First-principles data

## V3ReW2P6 (space group P-31m)
SevenNet-l3i5 (machine-learned potential) results
V/N: 13.7 A^3/atom

## TiNiSi4 (space group R-3m)
DFT (PBEsol) results
V/N: 14.4 A^3/atom

## Ta5Cr (space group P4/mmm)
HSE12+SOC results
V/N: 17.1 A^3/atom

## AlSiCN (space group P3m1), -1.2% isotropic strain within the (0001) plane
CHGNet 0.3.0+D3(BJ) (machine-learned potential) results
V/N: 10.1 A^3/atom

## KRbCrH5 (space group Pmmm)
r2SCAN+rVV10 results
remark: not the ground state
V/N: 16.7 A^3/atom

## SrYPb4 (space group I-4m2)
HISS results
V/N: 33.2 A^3/atom

## Sr2Nb2O7 (strontium pyroniobate) (space group C2/m)
r2SCAN meta-GGA results
V/N: 17.8 A^3/atom
measured: Sr2Nb2O7 (Cmc21): volume = 13.58 Å³/atom (diffraction)

## BaCdLa2O5 (space group Immm)
OFR2 results
V/N: 16.7 A^3/atom